Computed values

At the DFT-PBE level, YScSb4 (Amm2, no. 38) (at 0.5 GPa) shows a mean density of states in a window of roughly ±0.2 eV centred on EF of 0.541 states/eV per atom.
According to WC, Fe2CoPt (Pmmm, no. 47) has a mean density of states in a window of roughly ±0.2 eV centred on EF of 1.120 states/eV per atom, a Fermi velocity averaged over the Fermi surface of 2.821 10⁵ m/s, a degree of spin polarisation around EF of -46.26 % and a maximum site-projected spin moment of 2.633 Bohr magnetons.
According to DFT-PBE, Mo2Pt3Pd (Pmm2) has a mean density of states in a window of roughly ±0.2 eV centred on EF of 0.621 states/eV per atom.
According to DFT-PBEsol, NiAs-type molybdenum mononitride (P63/mmc, no. 194) (-1% biaxial strain parallel to (0001)) has a mean density of states in a window of roughly ±0.2 eV centred on EF of 0.457 states/eV per atom, a Fermi velocity averaged over the Fermi surface of 7.121 10⁵ m/s, a ΔE vs. the undeformed cell of 4.408 meV per atom and a mean biaxial stress (tension positive) of -7.099 GPa.
At the DFT (LDA) level, Sn2SiGe3 (Imm2, no. 44) shows a mean density of states in a window of roughly ±0.2 eV centred on EF of 0.030 states/eV per atom.
At the DFT (LDA) level, ordered GaP0.5Sb0.5 (R3m, no. 160) (at 8 GPa) shows a mean density of states in a window of roughly ±0.2 eV centred on EF of 0.026 states/eV per atom.
At the DFT-PBEsol level, LaFeO3 (Pm-3m) shows a mean density of states in a window of roughly ±0.2 eV centred on EF of 0.482 states/eV per atom, a degree of spin polarisation around EF of -63.77 % and a maximum site-projected spin moment of 2.418 Bohr magnetons. When LaFeO3 (orthorhombic perovskite, Pnma) is measured, the ordered moment is 4.6 μB (for Fe).
At the GFN1-xTB (tight binding) level, SnSi4CGe4 (Cm, no. 8) (+1.6% biaxial strain parallel to (001)) shows a mean density of states in a window of roughly ±0.2 eV centred on EF of 0.081 states/eV per atom.
According to DFT-PBE, Ni3AgInBi (P3m1, no. 156) has a mean density of states in a window of roughly ±0.2 eV centred on EF of 0.447 states/eV per atom.
According to DFT (LDA), Si5C3 (Cm, no. 8) (shear strain of +1.5% between the [001] and [010] directions) has a mean density of states in a window of roughly ±0.2 eV centred on EF of 0.108 states/eV per atom.
According to DFT (LDA), CoNbAl6 (C2/m, no. 12) has a mean density of states in a window of roughly ±0.2 eV centred on EF of 0.437 states/eV per atom.
At the vdW-DF level, Co2AgCu2 (R-3m) (+2.25% shear strain between [0001] and [1-100]) shows a mean density of states in a window of roughly ±0.2 eV centred on EF of 0.551 states/eV per atom, a degree of spin polarisation around EF of -46.78 % and a maximum site-projected spin moment of 1.586 Bohr magnetons.
At the DFT (LDA) level, SnMoS4 (P3m1, no. 156) shows a mean density of states in a window of roughly ±0.2 eV centred on EF of 0.225 states/eV per atom.
According to DFT-PBE, Ni2InSb (Pmn21, no. 31) has a mean density of states in a window of roughly ±0.2 eV centred on EF of 0.379 states/eV per atom.
According to DFT-PBEsol, Cu2IrAg (C2/m) has a mean density of states in a window of roughly ±0.2 eV centred on EF of 0.665 states/eV per atom, a Fermi velocity averaged over the Fermi surface of 3.978 10⁵ m/s, a direction-averaged Drude plasma frequency of 5.161 eV and a directionally averaged resistivity–mean free path product of 9.697 10⁻¹⁶ Ω m².
At the rVV10 level, HfZr2TiSi4 (Pm) shows a mean density of states in a window of roughly ±0.2 eV centred on EF of 0.281 states/eV per atom.
At the DFT-PBEsol level, CsCl-type ZnY shows a mean density of states in a window of roughly ±0.2 eV centred on EF of 1.122 states/eV per atom and a Fermi velocity averaged over the Fermi surface of 3.055 10⁵ m/s.
At the DFT-PBE level, a sheet of TiSSe shows a mean density of states in a window of roughly ±0.2 eV centred on EF of 0.273 states/eV per atom.
At the PBE+D3(BJ) level, WVS2Se2 (P-6m2, no. 187) (same cell size and shape as WMoS2Se2) shows a mean density of states in a window of roughly ±0.2 eV centred on EF of 0.241 states/eV per atom, a degree of spin polarisation around EF of -4.59 % and a maximum site-projected spin moment of 0.782 Bohr magnetons.
At the r²SCAN+rVV10 level, CoPd2NiGe4 (Pm, no. 6) (+1% biaxial strain parallel to (001)) shows a mean density of states in a window of roughly ±0.2 eV centred on EF of 0.307 states/eV per atom.
According to DFT-PBE, VWO5 (I4mm, no. 107) (same cell size and shape as IrWO5) has a mean density of states in a window of roughly ±0.2 eV centred on EF of 0.359 states/eV per atom.
According to DFT-r2SCAN, ThAu2Ge2 (P4/nmm, no. 129) (same cell size and shape as ThPt2Ge2) (remark: doubtful) has a mean density of states in a window of roughly ±0.2 eV centred on EF of 0.275 states/eV per atom.
At the DFT-PBEsol level, AlB2-type TaB2 (P6/mmm) shows a mean density of states in a window of roughly ±0.2 eV centred on EF of 0.323 states/eV per atom and a Fermi velocity averaged over the Fermi surface of 8.879 10⁵ m/s.
According to DFT-PBEsol, GaBAsSb (P3m1, no. 156) has a mean density of states in a window of roughly ±0.2 eV centred on EF of 0.397 states/eV per atom, a Fermi velocity averaged over the Fermi surface of 8.454 10⁵ m/s, a C11 of 121.8 GPa, a C12 of 57.43 GPa, a C13 of 35.86 GPa and a C33 of 102.9 GPa.